{"formula": "cubic K3SbSe3", "sg": "P2_13, #198", "xc": "r2SCAN+rVV10", "mean atomic volume [Å³/atom]": 33, "experimental value": "volume 33.51 Å³/atom (diffraction)"}
{"formula": "orthorhombic ordered Zr3Ge0.5Si0.5 (1 0 0)", "sg": "Amm2, #38", "xc": "r2SCAN", "surface energy σ [J/m²]": 1.9}
{"formula": "monoclinic Hf3Ba2O8", "sg": "C2/m, #12", "xc": "r2SCAN", "mean atomic volume [Å³/atom]": 16}
{"formula": "monoclinic Ti2Tl2O5", "sg": "C2/m, #12", "xc": "r2SCAN", "E_form [eV/atom]": -2.5}
{"formula": "Ca3Sc7Pt9", "sg": "R3m", "xc": "r2SCAN", "bulk modulus B_0 [GPa]": 96}
{"formula": "PtTe6", "sg": "R-3", "xc": "r2SCAN+rVV10", "crystal density [g/cc]": 8.10, "energy above the convex hull of competing phases [meV/atom]": 58, "cohesive energy per atom [eV/atom]": 3.15, "electronic DOS g(E_F) [per eV per atom]": 0.47}
{"formula": "cubic InZrCo2 (3 3 1)", "sg": "Fm-3m, #225", "xc": "r2SCAN", "work function Φ [eV]": 3.8}
{"formula": "FeAsO4", "sg": "Pnma", "case": "(010) surface", "xc": "r2SCAN+U", "IP [eV]": 8.3}
{"formula": "monoclinic Zr14O3N13", "sg": "Pm, #6", "xc": "PBEsol", "computed band gap [eV]": 0.0}
{"formula": "tetragonal La2SrO4", "sg": "I-42d, #122", "case": "ion: H, by: interstitial, directions: 3", "xc": "a search for hops corrected in HSE06 (with a learned potential, which alone relaxed some or all structures)", "HSE06-calculated migration energy E_m for 3D diffusion of H_i [eV]": 0.49}
{"formula": "Ni6GaGe2Sb", "sg": "P21/c", "xc": "r2SCAN", "E_form [eV/atom]": -0.3}
{"formula": "tetragonal Mg2SbI", "sg": "I-42d, #122", "xc": "HSE06", "computed direct gap E_g^dir [eV]": 2.44}